Simulation summary

Task: estimate the MACE-MPA-0 (machine-learned potential) result for hexagonal Sc2TlP3 in P-6m2, #187.
Answer: elastic stiffness c11 117.8 GPa, elastic stiffness c12 43.08 GPa, elastic stiffness c13 33.97 GPa, elastic stiffness c33 119.1 GPa and elastic stiffness c44 -1.94 GPa

Task: estimate the DFT (PBEsol) result for orthorhombic KNbO3 (shear strain of +0.75% between the [100] and [010] directions) (remark: doubtful).
Answer: mean distance to the closest neighbouring atom 2.077 Å and first-shell K bond distance (max.) 2.960 Å

Task: estimate the DFT (PBE) result for hexagonal CaTiCo10 in P6/mmm, #191 ((0001) in-plane biaxial strain of -1.5%) (remark: doubtful).
Answer: volume 13 Å³ per atom

Q: What does DFT (r2SCAN) give for trigonal FeCoNi in P3m1, #156 (shear strain of +2.4% between the [0001] and [1-100] directions)?
A: The calculated Eg is 0.0 eV.

Q: What does DFT (PBEsol) give for tetragonal Pb2TiO4 in I4/mmm, #139?
A: The density ρ is 9.031 g/cm³, the mean distance to the closest neighbouring atom is 2.117 Å, the lattice parameter a is 3.887 Å, the cell length c is 12.81 Å and the avg. NN distance at the Pb site (9 neighbors) is 2.711 Å.

Task: estimate the PBE+U result for rhombohedral Gd2Fe15Cu2 in R-3m, #166.
Answer: net spin moment 0.8 μ_B/atom

Measurements on AlSb (F-43m) find a volume of 28.86 Å³/atom (diffraction).
Q: What does DFT (r2SCAN) give for AlSb in F-43m?
A: The volume is 30 Å³ per atom.

Q: What does DFT (PBEsol) give for trigonal SnSi5 in P-3m1, #164?
A: The volume is 22 Å³ per atom.

Task: estimate the DFT (PBEsol) result for tetragonal Th2Pd in I4/mcm, #140 (remark: without LO-TO splitting).
Answer: highest optical phonon frequency at Γ 149 cm-1

Task: estimate the PBE0+D3(BJ)-ATM result for LaYAl2O6 in R32 (+2.4% uniaxial strain along [11-20]) (remark: doubtful: the cells may differ in a second way, such as a distortion that only some of them made, so their differences needn't come from the stated change).
Answer: calculated min. direct gap 6.627 eV

Q: What does DFT (PBEsol) give for monoclinic Y2TaNbO8 in C2, #5 ((100) in-plane biaxial strain of -2.25%)?
A: The lattice parameter a is 6.939 Å, the b-axis length is 10.65 Å, the cell length c is 4.933 Å, the density ρ is 6.844 g/cm³, the mean distance to the closest neighbouring atom is 1.956 Å and the shortest O–neighbor distance in the first coordination shell is 1.845 Å.

Q: What does DFT (PBEsol) give for hexagonal ReRh3 in P63/mmc, #194 (remark: doubtful: it includes the strain energy of another functional's geometry)?
A: The E_form is -0.1 eV per atom.

Task: estimate the PBE+SOC result for tetragonal NaAgTe in P4/nmm, #129.
Answer: lowest optical phonon frequency at Γ (imaginary shown as negative) 31.01 cm-1

Task: estimate the DFT (PBEsol) result for monoclinic CSi2 in Cm, #8.
Answer: avg. NN distance at the C site (4 neighbors) 1.913 Å

Q: What does hybrid DFT (HSE06) give for trigonal Fe2AsBr in P3m1, #156 (under 4 GPa)?
A: The highest spin moment of any atom is 2.903 μB.

Task: estimate the DFT (LDA) result for tetragonal ScYN2 in P4/mmm, #123.
Answer: Hill shear modulus 147.7 GPa, polycrystalline Young's modulus (Hill) 354.9 GPa, elastic stiffness c11 391.0 GPa, elastic stiffness c12 107.2 GPa, elastic stiffness c13 94.39 GPa and elastic stiffness c33 409.2 GPa

Task: estimate the GW (G0W0 from PBE) result for SrZrO3 in Pm-3m (on the lattice of BaZrO3).
Answer: calculated min. direct gap 5.081 eV

Task: estimate the TPSS result for orthorhombic InCu3O2 in Pmma, #51 (remark: doubtful: it includes the strain energy of another functional's geometry).
Answer: E_form -0.3 eV per atom

Task: estimate the DFT (PBEsol) result for monoclinic Ag2Ni3Sn2 in Cm, #8 ((010) in-plane biaxial strain of -3%).
Answer: calculated Eg 0.0 eV

As measured, HfGeO4 (I41/a) has a volume of 10.34 Å³/atom (diffraction).
Task: estimate the DFT (PBE) result for monoclinic HfGeO4 in P2/c, #13 (remark: doubtful).
Answer: volume 11 Å³ per atom

Task: estimate the optB88-vdW result for tetragonal Sr2TiBiO6 in P4/mmm, #123.
Answer: electronic DOS in a window of about ±0.2 eV centered on the Fermi energy 0.108 states/eV per atom

Q: What does DFT (PBEsol) give for La2NiSnO6 in P4/mmm (on the lattice of La2NiGeO6)?
A: The net spin moment is 0.1 μ_B/atom.

Task: estimate the PW91 result for AuCu3-type YIn3 in Pm-3m.
Answer: bulk modulus B 54 GPa

Task: estimate the SevenNet-l3i5 (machine-learned potential) result for monoclinic ZrW3Si8 in Cm, #8 (remark: doubtful: it relaxed to a cell whose proportions differ from the given one's by over 8%).
Answer: E_form -0.3 eV per atom